First-principles data

SnZn₃SSe₃ (space group Pmm2, No. 25) was studied in HSE06, where its theoretical smallest direct gap equals 1.675 eV. KNaCdSe₂ (space group I-4m2, No. 119) was studied in DD-r²SCANH+SOC, where its theoretical smallest direct gap equals 2.583 eV. Within r²SCAN, stannite-type Cu₂CdSiTe₄ (-1% strain applied along the [100] axis) is found to have a theoretical smallest direct gap of 0.732 eV. Within M05, ordered Ga₀.₅Al₀.₅N (space group P-4m2, No. 115) (at 2.5 gigapascals) is found to have a theoretical smallest direct gap of 5.191 eV. B₈P₅Sb₃ (space group Pm, No. 6) was studied in HSE06, where its theoretical smallest direct gap equals 0.843 eV. ordered Sc₀.₅Ga₀.₅N (space group Pmc2₁, No. 26) was studied in RS-DDH, where its theoretical smallest direct gap equals 3.758 eV. AlPTe3Se (space group P1) was studied in optB88-vdW (remark: doubtful: the gap is so narrow that the bands may be crossed or inverted), where its theoretical smallest direct gap equals 0.588 eV. Within HSE06+D3(BJ), MgAl₂SnO₆ (space group P-3m1, No. 164) (in the unit cell of MgGa₂SnO₆) is found to have a theoretical smallest direct gap of 1.436 eV. Within r²SCAN, ordered Mg₀.₂Zn₀.₈O (space group I4/mmm, No. 139) is found to have a theoretical smallest direct gap of 3.208 eV. As measured, Mg0.2Zn0.8O (alloy, Fm-3m) has a smallest direct gap of 4.73 eV (film, abstract says band gap). Within DD-PBE0, cotunnite-type SrH₂ (space group Pnma, No. 62) is found to have a theoretical smallest direct gap of 5.541 eV. NbRuAs (space group F-43m) (on the lattice of NbRuSb) was studied in HSE06, where its theoretical smallest direct gap equals 2.052 eV. Within evGW0@r²SCAN, montroydite (HgO) (space group Pnma) (+2% biaxial strain in the (001) plane) is found to have a theoretical smallest direct gap of 3.233 eV.